Calculated properties

Crystal	Space group	Method	Atomic volume [Å3/atom]	experiment
PdNiGe<sub>2</sub>	P2<sub>1</sub>/m	PET-OMat-S (machine-learned potential)	15.2	-
Ag3Al	Pmmn	EAM (force field)	17.1	-
CsNaPdI2Br4	I-4m2	r²SCAN	34.8	-
ordered Mg<sub>0.2</sub>Zn<sub>0.8</sub>O	C2/m	SevenNet-0 (machine-learned potential)	10.1	-
zirconium(IV) telluride	P-3m1	DFT-LDA	28.5	-
ordered Sn<sub>0.125</sub>Si<sub>0.375</sub>Ge<sub>0.5</sub>	Cm	PET-MAD-S 1.6 (machine-learned potential)	23.1	-
YIn<sub>3</sub>Ga<sub>3</sub>AlN<sub>8</sub>	Pm	GGA-PBE	14.0	-
SnSi<sub>2</sub>	P3m1	PET-OMat-S (machine-learned potential)	25.2	-
CuAl4	C2/m	GGA-PBE	15.4	-
MoGeSi	P2<sub>1</sub>/m	GGA-PBE	15.1	-
ordered Mo<sub>0.5</sub>W<sub>0.5</sub>S<sub>3</sub>	P4cc	rev-vdW-DF2	24.0	-
cubic indium monoarsenide	F-43m	LAK	30.1	volume = 27.79 Å³/atom (diffraction)
Al3NPSb	Cm	GGA-PBEsol	18.4	-
HfSnSi<sub>2</sub>O<sub>8</sub>	Fmm2	SevenNet-0 (machine-learned potential)	23.6	-
ordered Sn<sub>0.25</sub>Si<sub>0.25</sub>Ge<sub>0.5</sub>	Cm	GFN1-xTB (tight binding)	25.4	-
MgCd<sub>5</sub>O<sub>6</sub>	P3m1	GGA-PBE	16.1	-
Sr2FeH6	Fm-3m	GGA-PBEsol	11.0	-
3R-WS2	R3m	MACE-MPA-0+D3(BJ) (machine-learned potential)	17.7	volume = 17.74 Å³/atom (diffraction)
ScInN2	P4/mmm	PET-OMAD-S (machine-learned potential)	11.9	-
Ga3Al2P5	Cm	PET-OMat-S (machine-learned potential)	20.9	-
HfGeSi<sub>2</sub>O<sub>8</sub>	C2	GGA-PBE	18.1	-
ordered Si<sub>0.5</sub>Ge<sub>0.25</sub>Sn<sub>0.25</sub>	Cm	GGA-PBEsol	19.0	-
gallium orthotantalate	I-4m2	GGA-PBEsol	12.2	-
Co6NiRuSi16	Fm-3m	MACE-MPA-0 (machine-learned potential)	13.2	-